monoclinic HfO2 in P21/c | PET-OMAD-S (machine-learned potential) (remark: without LO-TO splitting) | top zone-centre optical mode: 751 cm⁻¹ [lab value: highest zone-centre phonon 773 cm⁻¹ (Raman scattering)]
TaMo2 in I4/mmm, on the lattice of WMo2 | PBE | Debye temperature from elastic constants: 407.4 K